First-principles data

According to DFT-PBEsol, Lu4AlNbO10 (Cc) has a calculated direct gap Eg,dir of 3.538 eV.

At the PBE0 level, yttrium niobate (P-4m2, no. 115) (under an applied pressure of 20 GPa) shows a calculated direct gap Eg,dir of 4.405 eV. Measurements on YNbO4 (monoclinic fergusonite, C2/c) at ambient pressure find a band gap of 4.55 eV (powder, UV-vis diffuse reflectance).

According to hybrid DFT (HSE06), ordered Ge0.75Si0.25 (P3m1, no. 156) has a calculated direct gap Eg,dir of 0.745 eV.

According to HSE06@PBE, magnesium oxide (Fm-3m, no. 225) (+2.4% (001) biaxial strain, out-of-plane dimension fixed) has a calculated direct gap Eg,dir of 5.999 eV. When unstrained MgO (Fm-3m) is measured, the band gap is 7.8 eV.

According to LDA (VWN), BN (Fmm2) has a calculated direct gap Eg,dir of 4.364 eV. As measured, BN (hexagonal (h-BN), P63/mmc) has a smallest direct gap of 6.45 eV (film, doped, 300 K, photocurrent excitation spectroscopy).

At the HSE06@PBE level, cubic perovskite yttrium orthoaluminate shows a calculated direct gap Eg,dir of 5.382 eV.

According to GW (G0W0 from PBE), ordered AlAs0.75Sb0.25 (P3m1, no. 156) has a calculated direct gap Eg,dir of 1.403 eV.

At the HSE06@PBE level, SrAl2SnO6 (P-3m1, no. 164) shows a calculated direct gap Eg,dir of 2.628 eV.

According to DFT (r2SCAN), a freestanding sheet of Hf2Zr2S3Se5 has a calculated direct gap Eg,dir of 0.881 eV.

According to DFT (LDA), ordered WS1.5Se0.5 (P3m1, no. 156) has a calculated direct gap Eg,dir of 1.441 eV.

According to HSE06@PBE, a freestanding sheet of GST124 (uniaxial strain εxx = +1%, x ∥ shortest lattice vector) has a calculated direct gap Eg,dir of 1.187 eV.

According to DFT (LDA), ordered In0.75Al0.25N (Pm, no. 6) (uniaxial strain ∥ [100]: -1%) has a calculated direct gap Eg,dir of 0.444 eV.